Calculated properties

CHGNet 0.3.0 (machine-learned potential) gives ZnO in R3m (-2% biaxial strain in the (10-10) plane) a volume of 12 Å³/atom. As measured, unstrained ZnO (P63mc) has a volume of 11.90 Å³/atom (293 K, diffraction). BEEF-vdW gives Fe2Co5Ni in No. 139 a net magnetic moment of 1.8 μB/atom. EV93 gives AgCdSbS4 in No. 82 a mean electron effective mass of 0.39 m_e. DFT (r2SCAN) predicts that Pd8Sn3Pb in No. 6 (-1% strain applied along the [100] axis) has a density of states within about 0.4 eV of the Fermi level of 0.353 states/eV per atom. SevenNet-l3i5+D3(BJ) (machine-learned potential) predicts that In4GaSb5 in No. 82 has a shear modulus (Hill average) of 12.80 GPa, a Young's modulus (Hill average) of 34.85 GPa, an elastic constant C11 of 56.73 GPa, an elastic constant C12 of 33.37 GPa, an elastic constant C13 of 35.83 GPa and an elastic constant C33 of 53.98 GPa. DFT (r2SCAN) predicts that delafossite CuGaO2 in No. 166 (strained +3.38% in shear between [1-100] and [0001]) has a mean electron effective mass of 0.48 m_e. hybrid DFT (HSE06) predicts that BaPbHgO2Cl2 in No. 8 has a calculated smallest direct gap of 4.239 eV, a shear modulus (Hill average) of 13.26 GPa, a Young's modulus (Hill average) of 34.82 GPa, a Poisson's ratio (Hill average) of 0.313, a longitudinal speed of sound in a polycrystal of 2.757 km/s and a transverse speed of sound in a polycrystal of 1.438 km/s. DFT-LDA gives Cd3SnTe4 in No. 221 (strained +1.5% in shear between [110] and [001]) a density of states within about 0.2 eV of the Fermi level of 0.209 states/eV per atom, an energy relative to the unstrained cell of 0.387 meV/atom and a shear stress of 0.313 GPa.